Calculated properties

CrVO4-type gallium phosphate, ion: H, by: interstitial, directions: 1
functional: HSE06 (on a learned potential's structures, which DFT didn't relax again where its forces were small, with any size correction from that potential's own relaxations, and in HSE06's lattice)
migration barrier for interstitial H along the easiest path, by HSE06: 0.18 eV

ZrPdAu2 (Pmmn)
functional: DFT (r2SCAN)
shear modulus: 48 GPa
Young's modulus: 131 GPa

Ca7MgMn15BeP16 (P1), carriers: electrons
functional: hybrid DFT (HSE06)
remark: without spin-orbit coupling
least vertical distance from the electrons' band to the next, near its edge, in HSE06, up to 5 eV: 0.12 eV

Cr3C14Te6 (P-3)
functional: DFT (r2SCAN)
formation energy: -0.13 eV/atom

GdAg12Cd11Ga12AsTe35 (Cm)
functional: r2SCAN+rVV10
remark: the magnetic order is undecided
largest atomic moment: 7.02 μB
magnetisation: 0.04 T
lead of parallel spins over the best other order: 0.0 meV per magnetic atom

UCo2B2 (I4/mmm)
functional: DFT (r2SCAN)
density: 10.89 g/cm³
energy above competing phases: 32 meV/atom
cohesive energy: 5.83 eV/atom
states at Fermi level: 0.34 per eV per atom

Li2Ba4Si4O12Te(101) (I-42m)
functional: DFT (r2SCAN)
remark: may be polar
surface energy: 0.98 J/m2

TaNbMoBAs (Cmcm)
functional: r2SCAN+rVV10
formation energy: -0.58 eV/atom

CaSc2O4 (calcium scandate) (Pnma)
functional: DFT (r2SCAN)
volume: 11.7 Å³/atom
experiment: volume 12.20 Å³/atom (diffraction)

Hf5InSb3(21-30) (P6_3/mcm)
functional: DFT (r2SCAN)
remark: perhaps lowered by a distortion
surface energy: 1.26 J/m2

K2Ti2O5 (potassium dititanate) (C2/m)
functional: DFT (r2SCAN)
volume: 15.6 Å³/atom

La4IrIn6Ga6 (Im-3m)
functional: DFT (r2SCAN)
magnetic moment: 0.00 μB/atom